{"formula": "cadmium mercury zinc selenide CdHgZn6Se8", "sg": "P3m1, #156", "xc": "DD-r2SCANH", "calculated smallest direct gap [eV]": 1.526}
{"formula": "hafnium tin oxide HfSnO4", "sg": "I41/amd, #141", "xc": "DFT (r2SCAN)", "lowest optical phonon at the zone centre (negative if imaginary) [cm⁻¹]": 68.18}
{"formula": "hafnium zirconium sulfide Hf2ZrS6", "sg": "Cm, #8", "case": "+2% uniaxial deformation along [100], cell otherwise fixed", "xc": "r2SCAN0", "calculated smallest direct gap [eV]": 2.861, "energy relative to the unstrained cell [meV/atom]": 3.836, "uniaxial stress, positive in tension [GPa]": 2.675}
{"formula": "Cu3SbS4", "sg": "P-43m, #215", "experimental value": "Cu3SbS4 (I-42m): volume = 19.49 Å³/atom (diffraction)", "xc": "DFT (PBEsol)", "volume [Å³/atom]": 19}
{"formula": "gallium arsenide GaAs", "sg": "P42/mnm, #136", "case": "under biaxial strain of +3.6% in the (001) plane", "xc": "hybrid DFT (HSE06)", "lowest optical phonon at the zone centre (negative if imaginary) [cm⁻¹]": 41.87}
{"formula": "HfThBr8", "sg": "I-4m2", "xc": "DFT (r2SCAN)", "remark": "without LO-TO splitting", "top optical phonon [cm-1]": 218}
{"formula": "CdHg3Te4", "sg": "R3m", "case": "at 2 GPa", "xc": "PET-MAD-S 1.6 (machine-learned potential)", "remark": "without LO-TO splitting", "top optical phonon [cm-1]": 157}
{"formula": "ceria (CeO2)", "sg": "Fm-3m, #225", "case": "under biaxial strain of -4.5% in the (110) plane", "experimental value": "unstrained CeO2 (cubic fluorite, Fm-3m): highest zone-centre phonon = 464 cm⁻¹ (ceramic, 300 K, Raman scattering)", "xc": "DFT (r2SCAN)", "remark": "without LO-TO splitting", "top optical phonon [cm-1]": 519}
{"formula": "Nb2TaMo", "sg": "Pmmm", "case": "on the lattice of Nb2WMo", "xc": "DFT (PBEsol)", "lowest optical phonon at the zone centre (negative if imaginary) [cm⁻¹]": 158.0}
{"formula": "Na2LaBiTe2S2", "sg": "P2/m", "xc": "OFR2", "remark": "doubtful: the cell and its end members may not have kept one structure", "energy of mixing from Na2LaBiTe4 and Na2LaBiS4 in the P2/m structure [meV/atom]": 30.66}
{"formula": "SrZnO2", "sg": "Pnma", "case": "at 8 GPa", "xc": "B3LYP", "lowest optical phonon at the zone centre (negative if imaginary) [cm⁻¹]": 41.58}
{"formula": "Mo-W-Au compound MoWAu8", "sg": "Cmmm, #65", "xc": "PET-MAD-S 1.6 (machine-learned potential)", "shear modulus (Hill average) [GPa]": 29.40, "Young's modulus (Hill average) [GPa]": 82.01, "Poisson's ratio (Hill average)": 0.395, "longitudinal speed of sound in a polycrystal [km/s]": 3.078, "transverse speed of sound in a polycrystal [km/s]": 1.283, "elastic Debye temperature [K]": 167.2}